Computed values

HSE gives rhombohedral Tl2CdMnBr6 (R-3, no. 148) a calculated band gap of 3.01 eV.
GW (G₀W₀@r2SCAN) gives cubic ZnSc2O4 (Fd-3m, no. 227) a calculated band gap of 5.58 eV.
HSE predicts that NaMnPaS4 (Imma) has a calculated band gap of 2.21 eV.
In the lab, YbTe (Fm-3m) shows a band gap of 1.8 eV (from the 4f states to the 5d bands, at an unstated temperature). HSE gives cubic YbTe (Fm-3m, no. 225) a calculated band gap of 0.95 eV.
HSE predicts that cubic Zn(NO3)2 (Pa-3, no. 205) has a calculated band gap of 5.52 eV.
HSE gives monoclinic UOI (C2/m, no. 12) a calculated band gap of 2.03 eV.
HSE gives Tm4O4(BO3)Cl (P21/c) (remark: 4f levels left out) a calculated band gap of 6.53 eV.
r2SCAN+rVV10 predicts that monoclinic Hf2TiTe4 (C2/m, no. 12) has a calculated band gap of 0.00 eV.
HSE predicts that triclinic C15H13AgN8O3 (P-1, no. 2) has a calculated band gap of 3.96 eV.
HSE gives orthorhombic Cu2Cr3NbS8 (P222_1, no. 17) a calculated band gap of 0.00 eV.
In the lab, As2TeSe2 (amorphous) shows an optical gap of 1.01 eV (optical absorption edge). GW (G₀W₀@r2SCAN) gives As2TeSe2 (C2/m) a calculated band gap of 1.04 eV.
HSE predicts that monoclinic TcBr4 (P2/c, no. 13) has a calculated band gap of 2.22 eV.
HSE gives ScAl(BO3)2 (R-3) a calculated band gap of 6.44 eV.
HSE gives triclinic C15H15NO4 (P-1, no. 2) a calculated band gap of 2.32 eV.
HSE gives tetragonal TlAgMgF6 (P4_2nm, no. 102) a calculated band gap of 2.19 eV.
HSE predicts that monoclinic Rb2Nd2NpS6 (C2/m, no. 12) (remark: 4f levels left out) has a calculated band gap of 2.94 eV.
HSE gives Rb3NbTe3Se (R3m) a calculated band gap of 1.85 eV.
When CuTi2S4 (spinel, Fd-3m) is measured, the band gap is 0 eV (metallic, no gap). HSE predicts that rhombohedral CuTi2S4 has a calculated band gap of 0.00 eV.
r²SCAN gives Zr2MnZn6 (P-3m1) a calculated band gap of 0.00 eV.
r2SCAN+rVV10 predicts that orthorhombic NbNi2TeSe (Pnma, no. 62) has a calculated band gap of 0.00 eV.
GW (G₀W₀@r2SCAN) gives cubic ordered In0.875Al0.125As (F-43m, no. 216) a calculated band gap of 0.69 eV.
r2SCAN+rVV10 gives monoclinic RbCdInP2 (C2/m, no. 12) a calculated band gap of 0.82 eV.
HSE gives triclinic C8H8BrNO (P-1, no. 2) a calculated band gap of 4.13 eV.
r2SCAN+rVV10 predicts that trigonal LiGaThCl6 (P-31c, no. 163) has a calculated band gap of 3.64 eV.